Computed values

crystal; space group; expt.; theory; remark; result
NaBiTi2O6; R3; -; DFT-r2SCAN; -; "shear modulus 45.2 GPa; Young's modulus 121 GPa"
PaOsP; P-3m1; -; DFT-r2SCAN; -; enthalpy of formation -0.92 eV/atom
CsSrScBr6; I-4; -; r²SCAN+rVV10; -; "theoretical density 3.66 g cm⁻³; energy relative to competing phases 92 meV/atom; atomization energy per atom 3.84 eV/atom"
AgFe2O4; P-1; -; DFT-r2SCAN; -; magnetization M 0.29 μ_B/atom
RbSrCaCl5; Ima2; -; r²SCAN+rVV10; -; "theoretical density 3.04 g cm⁻³; energy relative to competing phases 38 meV/atom; atomization energy per atom 4.16 eV/atom"
La2CoSnO6; P21/c; -; DFT-PBE; -; "theoretical density 6.83 g cm⁻³; energy relative to competing phases 92 meV/atom; atomization energy per atom 5.88 eV/atom"
BaSe2; C2/c; -; diffusion Monte Carlo on cohesion (with LDA's fixed nodes); -; DMC cohesive energy 4.00 eV/atom
CsNaO; P4/nmm; -; DFT-HSE06; -; theoretical energy gap 3.06 eV
RbWBr6; C2/c; -; r²SCAN+U+rVV10; the magnetic order is undecided; magnetization M 0.12 μ_B/atom
TaPdSi; Pnma; -; DFT-PBE; -; atomic volume 15.2 Å³ per atom
α-FeF3; -; volume = 12.98 Å³/atom (diffraction); r²SCAN+U+rVV10; -; atomic volume 12.1 Å³ per atom
KGaGe2S6; P1; -; r²SCAN+rVV10; -; "theoretical density 3.15 g cm⁻³; energy relative to competing phases -18 meV/atom; atomization energy per atom 3.83 eV/atom"
Na2ZnSiS4; Pc; -; r²SCAN+rVV10; -; magnetization M 0.00 μ_B/atom
CsSb4O6I; P6/mmm; -; r²SCAN+rVV10; -; bulk modulus K 32 GPa
KSr2Tl; Fm-3m; -; DFT-r2SCAN; -; theoretical energy gap 0.18 eV
SrAl2ThO6; P4/mmm; -; the learned potential PET-MAD, at its own relaxed structure and not DFT's; -; "volume of the structure optimised with an ML potential alone 10.72 Å³ per atom; MLIP formation energy of the MLIP-relaxed structure -3.591 eV/atom; energy relative to competing phases after MLIP-only relaxation -10 meV/atom"
Li4BN2(N3); Cmmm; -; r²SCAN+rVV10; -; enthalpy of formation -0.62 eV/atom
La2Th5O13; R-3m; -; DFT-r2SCAN; -; enthalpy of formation -4.07 eV/atom
YbMg2Bi2; P-3m1; band gap = 0.3 eV (powder, thermal gap from Arrhenius fit of intrinsic resistivity); DFT-HSE06; -; theoretical minimum direct band gap 0.83 eV
CaSiF6; R-3; -; PBE0; -; atomic volume 15.1 Å³ per atom
K2TcI6; I4/m; -; r²SCAN+rVV10; -; enthalpy of formation -0.89 eV/atom
TlIn3S5; C2/m; -; DFT-PBE; -; "theoretical density 5.19 g cm⁻³; energy relative to competing phases 0 meV/atom; atomization energy per atom 3.25 eV/atom"
Tl3TaO4; Pmn21; -; DFT-HSE06; -; magnetization M 0.00 μ_B/atom
ZrIrP; Pnma; -; DFT-r2SCAN; -; "theoretical density 11.32 g cm⁻³; energy relative to competing phases -65 meV/atom; atomization energy per atom 6.66 eV/atom; density of states at the Fermi energy 0.13 per eV per atom"
LiFeO2; C2/c; -; DFT-r2SCAN; -; magnetization M 0.00 μ_B/atom
BaC2O5; P2/c; -; DFT-r2SCAN; -; theoretical energy gap 5.27 eV
K4Cr3O6Br7; P-1; -; DFT-r2SCAN; -; enthalpy of formation -1.66 eV/atom
CrNi; P4/mmm; -; DFT-r2SCAN; -; "theoretical density 7.89 g cm⁻³; energy relative to competing phases 3 meV/atom; atomization energy per atom 4.07 eV/atom; density of states at the Fermi energy 0.80 per eV per atom"
Cr2RuGe; F-43m; -; DFT-r2SCAN; -; "theoretical density 8.52 g cm⁻³; energy relative to competing phases 86 meV/atom; atomization energy per atom 4.38 eV/atom; density of states at the Fermi energy 0.51 per eV per atom"
Na3LaBr6; R3; -; r²SCAN+rVV10; without LO-TO splitting; top zone-centre optical mode 179 1/cm
BaNbO2N; P3121; -; DFT-PBE; -; "theoretical density 6.41 g cm⁻³; energy relative to competing phases -24 meV/atom; atomization energy per atom 6.34 eV/atom"
Co2IO6; P-31c; -; DFT-r2SCAN; -; atomic volume 10.3 Å³ per atom